crystal	space group	case	functional	remark	result	experimental value
SnSSe	-	two-dimensional structure	PW91	doubtful	electron affinity (EA) 5.3 eV	-
orthorhombic ordered W0.25Mo0.75C	#44	-	r2SCAN+SOC	-	density of states N(E) averaged over approximately EF ± 0.2 eV 0.178 states/eV per atom	-
orthorhombic Cu3Sr2O5	#71	-	RPBE	-	ΔHf -1.5 eV atom⁻¹	-
Li2MnO2F	Cc	(010) surface, 4.4 Å film	MACE-MPA-0 (machine-learned potential)	-	surface energy σ 1.1 J m⁻²	-
rhombohedral ordered Sn0.125Ge0.375Si0.5C	#160	-	PBEsol	-	volumetric mass density 4.884 g cm⁻³; ⟨dNN⟩ 1.914 Å; cell parameter a 6.397 Å; unit cell dimension c 15.69 Å; average nearest-neighbor distance around Sn (CN = 4) 2.081 Å; average nearest-neighbor distance around Ge (CN = 4) 1.971 Å	-
zinc-blende GaP	F-43m	(110) surface, 9.6 Å film	HSE06@PBE	-	ionization potential (IP) 5.8 eV	ionisation energy 6.01 eV ((110) face)
trigonal ordered Ga0.5Al0.5P	#156	-	GFN1-xTB (tight binding)	-	volume 22 Å³/atom	-
monoclinic Nb5TeSeS2	#8	-	PET-OMat-S (machine-learned potential)	-	B0 110 GPa	-